DFT results

Nb4Te3 [R-3m] | DFT (LDA) | volume per atom 20.1 Å³ per atom
Mn6Ga2CN [P4/mmm], -2.25% uniaxial strain along [001], other dimensions held | rSCAN | net spin moment 1.66 μ_B/atom
ordered Mg0.25Zn0.75O [P3m1], +0.5% biaxial strain in the (0001) plane | rigid-ion Morse (force field) | energy relative to the unstrained structure 0.295 meV/atom | direction-averaged in-plane stress σip (positive for tension) 0.805 GPa
GaAlB2N4 [P3m1] | SevenNet-0 (machine-learned potential) | lowest zone-centre optic mode frequency (negative when imaginary) 122.7 cm-1
Pb3ZrTi2O9 [P4mm], +1.5% biaxial strain in the (001) plane | DFT-PBEsol | unit-cell parameter a 4.013 angstrom | lattice constant c 12.30 angstrom | mass per unit volume 7.986 g/cm^3 | mean nearest-neighbour (NN) spacing 2.057 angstrom | distance from lead to the closest atom in its first coordination shell 2.504 angstrom | d_max from Pb to its first coordination shell 2.863 angstrom
La2NiZnS6 [R-3], +3% biaxial strain in the (0001) plane | DFT-PBE | volume per atom 20.5 Å³ per atom
Mn4Hf4Ge7 [I4/mmm] | DFT-PBE | net spin moment 0.43 μ_B/atom
cubic cesium cadmium trichloride [Pm-3m] | DFT-PBEsol | volume per atom 28.3 Å³ per atom; vs expt.: volume = 28.12 Å³/atom (diffraction)
GaAl2N3 [P3m1], +3% shear strain between [11-20] and [1-100] | PET-OMat-S+D3(BJ) (machine-learned potential) | energy relative to the unstrained structure 4.186 meV/atom | shearing stress (τ) 4.102 GPa
AuYTe2 [R3m] | DFT-PBE (remark: without LO-TO splitting) | highest optical phonon frequency at Γ 205 cm-1
SBr [Aea2] | r2SCAN+D3(BJ) | unit-cell parameter a 13.82 angstrom | lattice parameter b 6.604 angstrom | lattice constant c 5.101 angstrom | mass per unit volume 3.196 g/cm^3 | mean nearest-neighbour (NN) spacing 2.100 angstrom; vs expt.: a = 13.49, b = 6.788, c = 5.245 Å (diffraction, on the paper's own axes)
Pb2SnTiO6 [Amm2] | AM05 | computed lowest direct bandgap 2.215 eV
RuCoNi2Si8 [Cm] | DFT-PBEsol | unit-cell parameter a 12.76 angstrom | lattice parameter b 3.795 angstrom | lattice constant c 6.656 angstrom | mass per unit volume 5.248 g/cm^3 | mean nearest-neighbour (NN) spacing 2.314 angstrom | lattice angle β of the conventional cell 99.71 degrees
NaAg4Br5 [C2/m], +1.6% biaxial strain in the (001) plane | DFT-PBE | conduction-band effective mass 0.22 m₀
Mn4AuZn3 [P4/mmm], +1% uniaxial strain along [100], other dimensions held | LDA (VWN) | average DOS within approximately ±0.2 eV of the Fermi level 0.720 states/eV per atom | spin polarization near EF -34.12 % | highest spin magnetic moment among all atomic sites 3.513 μB
h-boron nitride | DFT (LDA) | volume per atom 8.7 Å³ per atom; vs expt.: volume = 9.04 Å³/atom (diffraction)
ZrTa4C5 [C2/m], +2.4% biaxial strain in the (001) plane | PET-MAD-S 1.6 (machine-learned potential) | volume per atom 11.8 Å³ per atom
SrLaFeTiO6 [F-43m], -0.75% uniaxial strain along [111] | LAK | average DOS within approximately ±0.2 eV of the Fermi level 0.539 states/eV per atom | spin polarization near EF -35.83 % | highest spin magnetic moment among all atomic sites 2.269 μB
AlTaCo6 [P4/mmm] | DFT-PBE (remark: doubtful) | volume per atom 11.8 Å³ per atom
In4PAsSb2 [R3m], -0.5% biaxial strain in the (0001) plane | DFT-PBE (remark: doubtful) | average DOS within approximately ±0.2 eV of the Fermi level 0.051 states/eV per atom
ScIn7N8 [C2/m], -3% uniaxial strain along [001] | DFT-PBE | computed lowest direct bandgap 0.211 eV
HfAuGe [I4/mmm] | DFT-PBE | computed Eg 0.00 eV
Mg2InAl3O8 [Cm], -2.4% biaxial strain in the (100) plane | PET-OMAD-S+D3(BJ) (machine-learned potential) | volume per atom 10.0 Å³ per atom
potassium trifluorocobaltate(II) [P4/mmm] | MACE-MPA-0 (machine-learned potential) | volume per atom 14.3 Å³ per atom; vs expt.: KCoF3 (Pm-3m): volume = 13.49 Å³/atom (diffraction)